Computed values

niobium pentaiodide (NbI₅) [P1̄, no. 2] by r²SCAN+D3(BJ) => orientationally averaged effective hole mass (harmonic average) 0.911 mₑ
CaPdGa [P2₁/c, no. 14] by r2SCAN meta-GGA (remark: without LO-TO splitting) => highest-frequency Γ mode without LO–TO splitting 231 cm⁻¹
Mg₃CdZn₂S₆ [Cm, no. 8] by DFT (PBEsol) => calculated direct band gap 2.348 eV
O3-sodium cobalt oxide [R3̄m, no. 166], uniaxial strain ε = -0.5% along [11̄00] by WC (remark: doubtful) => conduction-band effective mass 1.07 mₑ
LaInS₂ [R3̄m, no. 166], +3% isotropic strain within the (0001) plane by GW (G0W0 from PBEsol) => calculated band gap 2.2 eV
HfTiVSe₆ [Cm, no. 8] by HSE06+D3(BJ) => maximum site-projected spin moment 1.733 μB
B2 CoFe [Pm3̄m, no. 221] by DFT-LDA => formation energy from the elements 0.0 eV per atom
sulfur trioxide (SO₃) [P2₁/c, no. 14], +3% biaxial strain in (001), no Poisson relaxation by PET-OMat-S+D3(BJ) (machine-learned potential) => energy difference ΔE with respect to the unstrained lattice 3.451 meV/atom, average of the two in-plane principal stresses (tension taken as positive) 1.188 GPa
CsLaCdTe₃ [Cmcm, no. 63] by DFT (PBEsol) => calculated band gap 1.7 eV
TaNb3Ru2Si4 [Cm] by GAM (remark: doubtful: it includes the strain energy of another functional's geometry) => formation energy from the elements -1.0 eV per atom
H₈As₂ClF [F4̄3m, no. 216] by WC (remark: without LO-TO splitting) => highest-frequency Γ mode without LO–TO splitting 2078 cm⁻¹
Ga₄As₃Bi [Amm2, no. 38], Amm2-ordered by DFT (PBEsol) => mean atomic volume 25 Å³ per atom
Sn₃Pb₃C₄Ge₂ [Pmm2, no. 25], uniaxial strain ε = -1% along [100] by WC => average DOS within approximately ±0.4 eV of the Fermi level 0.157 states/eV per atom
NaCl-type plutonium arsenide by DFT (PBEsol) => mean atomic volume 24 Å³ per atom
Ta₂MoGe₂Si₄ [C2, no. 5] by MS2 => average DOS within approximately ±0.2 eV of the Fermi level 0.305 states/eV per atom
SiSSe [Ima2, no. 46] by MGGAC => conduction-band effective mass 0.87 mₑ
PdSn₃ [Pmmn, no. 59], +0.5% isotropic strain within the (001) plane by r2SCAN meta-GGA => unit cell dimension a 3.542 Å, lattice constant b 6.042 Å, lattice parameter c 8.786 Å, ρ_calc 8.169 g/cm3, mean nearest-neighbour distance 2.781 Å, smallest first-neighbour distance of palladium 2.758 Å
FePbGe [Pbcm, no. 57] by PBEsol+DMFT => largest long-lived d-shell local moment in the paramagnetic state 1.626 μB, maximum short-time (τ = 0) d-shell moment 2.252 μB, quasiparticle mass renormalization 4.046
Ca3YNP2 [Immm] by DFT (PBEsol) => formation energy from the elements -1.3 eV per atom
TlZnSbBr₆ [P312, no. 149], in the TlCdSbBr₆ lattice by DFT (PBEsol) => bulk modulus B_0 14 GPa
C4H5N3O2 [P1], +3% uniaxial strain along [100] by DSH => calculated direct band gap 5.090 eV
GeSc2S2Te2 [Imm2], +0.75% uniaxial strain along [010] by DFT (PBEsol) => mean atomic volume 24 Å³ per atom
C6H23N3NiO7S [P-1] by vdW-DF-cx (remark: doubtful: it includes the strain energy of another functional's geometry) => formation energy from the elements -0.6 eV per atom
Rh4CoAl5 [P4/mmm] by SevenNet-0 (machine-learned potential) => lowest q = 0 optical phonon frequency ν_opt (minus sign if imaginary) 58.60 cm⁻¹
fcc silver, +1.5% isotropic strain within the (111) plane by DFT (PBEsol) (remark: doubtful: the k-mesh, or the interpolation on it, may be too coarse) => mean atomic volume 17 Å³ per atom; vs observed: unstrained Ag (Fm-3m): volume 17.05 Å³/atom (293 K, diffraction)
TaZr2C2 [P63/mmc] by DFT (PBEsol) => formation energy from the elements -0.7 eV per atom
InGa₄PSb₄ [I4̄, no. 82] by DFT (PBEsol) => modulus of rigidity (Hill average) 31.44 GPa, E_Hill 79.10 GPa, stiffness matrix element C11 89.97 GPa, stiffness matrix element C12 33.33 GPa, stiffness matrix element C13 39.55 GPa
Mg₂AsN₃ [Cmc2₁, no. 36] by DD-r²SCANH => calculated band gap 4.9 eV
β-Zn2V2O7 [C2/m], +3.6% shear strain between [010] and [100] by HSE06 hybrid DFT => calculated direct band gap 4.083 eV, orientationally averaged effective hole mass (harmonic average) 1.893 mₑ, energy difference ΔE with respect to the unstrained lattice -6.563 meV/atom, shearing stress (τ) -1.220 GPa
MgSiB₄ [P6/mmm, no. 191] by PET-MAD-S 1.6 (machine-learned potential) => modulus of rigidity (Hill average) 132.9 GPa, E_Hill 314.8 GPa, stiffness matrix element C11 500.9 GPa, stiffness matrix element C12 102.6 GPa, stiffness matrix element C13 17.58 GPa, stiffness matrix element C33 294.5 GPa
CsHgN3O6 [R3], -4.5% biaxial strain in the (0001) plane by HSEsol => calculated band gap 2.6 eV
Nb7Ru [Im-3m], +4.5% uniaxial strain along [001] by MACE-MPA-0 (machine-learned potential) => energy difference ΔE with respect to the unstrained lattice 26.82 meV/atom, uniaxial stress σ (positive in tension) 10.62 GPa